First-principles data

GGA-PBEsol gives Mo7CrN8 (space group P3m1, #156) (ε_biax = +2.4% in the (0001) plane) an atomic volume of 10 Å^3/atom.
GGA-PBE predicts that ordered In0.75Ga0.25P (space group P-43m, #215) has an atomic volume of 25 Å^3/atom.
SevenNet-0 (machine-learned potential) gives Ca2PbBr6 (space group P-3m1) an atomic volume of 32 Å^3/atom.
SevenNet-0 (machine-learned potential) gives MgZnO2 (space group P3m1) an atomic volume of 12 Å^3/atom.
GGA-PBEsol gives In4AlBN6 (space group P3m1, #156) (under an applied pressure of 8 GPa) an atomic volume of 12 Å^3/atom.
r2SCAN+D3(BJ)-ATM predicts that In4Bi3Sb (space group P-43m, #215) has an atomic volume of 37 Å^3/atom.
GGA-PBEsol gives Ca3In (space group Fm-3m, #225) (ε_biax = -1% in the (001) plane) an atomic volume of 31 Å^3/atom.
GGA-PBE gives rock-salt lead telluride (space group Fm-3m, #225) an atomic volume of 36 Å^3/atom. Experiment gives it a volume of 33.90 Å³/atom (diffraction).
SevenNet-l3i5 (machine-learned potential) predicts that CdPtH6 (space group R-3, #148) has an atomic volume of 10 Å^3/atom.
GGA-PBE predicts that HoFe4Si2 (space group Pmn2_1, #31) has an atomic volume of 13 Å^3/atom.
GGA-PBEsol gives ordered Hf0.5Zr0.5N (space group P4/mmm, #123) an atomic volume of 12 Å^3/atom.
PET-MAD-S 1.6 (machine-learned potential) predicts that ScBAlN3 (space group P3m1, #156) has an atomic volume of 8 Å^3/atom.